First-principles data

Ca₁₀V₆O₂₅ (P-6, no. 174) was studied in DFT-HSE06, where its calculated minimum direct band gap equals 3.80 eV.
Within DFT-HSE06, GeNCl (Pca21) is found to have a calculated minimum direct band gap of 4.85 eV.
SrAl₂Te₄ (I422, no. 97) was studied in r2SCAN+rVV10, where its calculated minimum direct band gap equals 1.95 eV.
Hg3PoBr4 (P1) was studied in DFT-HSE06, where its calculated minimum direct band gap equals 2.31 eV.
Within DFT-HSE06, YZnSbTe (R3m, no. 160) is found to have a calculated minimum direct band gap of 1.15 eV.
Within DFT-HSE06, CeCl₂F₆ (Imm2, no. 44) is found to have a calculated minimum direct band gap of 2.12 eV.
Within DFT-HSE06, potassium tetratitanate (K₂Ti₄O₉) (C2/m, no. 12) is found to have a calculated minimum direct band gap of 4.89 eV. As measured, it has a band gap of 3.54 eV (optical absorption edge).
Within DFT-HSE06, rubidium tetrafluoroaluminate (RbAlF₄) (P4/mmm, no. 123) is found to have a calculated minimum direct band gap of 9.92 eV.
Within DFT-HSE06, potassium calcium fluorocarbonate (KCa(CO₃)F) (P-6m2, no. 187) is found to have a calculated minimum direct band gap of 6.17 eV.
ScTaS4 (P2) was studied in DFT-r2SCAN, where its calculated minimum direct band gap equals 1.17 eV.
Within DFT-HSE06, magnesium wolframate (MgWO₄) (C2/m, no. 12) is found to have a calculated minimum direct band gap of 5.40 eV. Measurements on MgWO4 (wolframite, monoclinic, P2/c) find a band gap of 4.06 eV.
Ca3GeO (Pnma) was studied in DFT-HSE06, where its calculated minimum direct band gap equals 0.68 eV and its mass density equals 3.30 g/cm3. In the lab, Ca3GeO (Imma) shows an optical gap of 0.8 eV (from a Tauc plot for a direct gap, at room temperature, by diffuse reflectance, on a pressed powder).
MgGa₂GeO₆ (R3, no. 146) was studied in DFT-HSE06, where its calculated minimum direct band gap equals 4.99 eV.
Within DFT-r2SCAN, NaMgP (P4/nmm) is found to have a calculated minimum direct band gap of 2.28 eV.
Within DFT-r2SCAN, Hf₂GeWN₆ (R3, no. 146) is found to have a calculated minimum direct band gap of 2.08 eV.
Within DFT-HSE06, Ca(OH)I (C2/m) is found to have a calculated minimum direct band gap of 5.09 eV.
Within DFT-r2SCAN, BaTeF₆ (Pm, no. 6) is found to have a calculated minimum direct band gap of 5.16 eV.
Na3AlF6 (P-31c) (no spin) was studied in r2SCAN+rVV10, where its calculated minimum direct band gap equals 7.74 eV.
Within DFT-HSE06, KAlAsH (P3m1, no. 156) is found to have a calculated minimum direct band gap of 3.06 eV.
chalcopyrite silver aluminum diselenide was studied in DFT-HSE06, where its calculated minimum direct band gap equals 2.31 eV. As measured, it has a band gap of 2.55 eV (chalcopyrite).
Within DFT-HSE06, Rb2CuVS4 (Fddd) is found to have a calculated minimum direct band gap of 2.25 eV.
Cs₂GeSbAs (Ima2, no. 46) was studied in DFT-HSE06, where its calculated minimum direct band gap equals 1.62 eV.
Sc₂CI₂ (P-3m1, no. 164) was studied in DFT-HSE06, where its calculated minimum direct band gap equals 1.97 eV.
Cs₄Pd₃Se₂Br₆ (C2/m, no. 12) was studied in DFT-HSE06, where its calculated minimum direct band gap equals 2.54 eV.
Within DFT-r2SCAN, RhPS (P2₁3, no. 198) is found to have a calculated minimum direct band gap of 1.92 eV.
Within DFT-HSE06, Li₄CaSb₂ (P6₃/mmc, no. 194) is found to have a calculated minimum direct band gap of 1.53 eV.
LiWO3(OH)·H2O (P1) was studied in r2SCAN+rVV10, where its calculated minimum direct band gap equals 3.10 eV.
rhombohedral yttrium oxide chloride was studied in DFT-HSE06, where its calculated minimum direct band gap equals 6.30 eV.
Ba₂GeSe₄ (P2₁/m, no. 11) was studied in DFT-HSE06, where its calculated minimum direct band gap equals 2.35 eV.
Within r2SCAN+rVV10, KNbSe₂ (P6₃/mmc, no. 194) is found to have a calculated minimum direct band gap of 1.25 eV.
Within r2SCAN+rVV10, PbGeS₃ (P2₁, no. 4) is found to have a calculated minimum direct band gap of 2.53 eV. When PbGeS3 (monoclinic, P21/c) is measured, the band gap is 2.4 eV.
Ca₂Pb₄Se₃Br₆ (P-3m1, no. 164) was studied in DFT-HSE06, where its calculated minimum direct band gap equals 1.36 eV.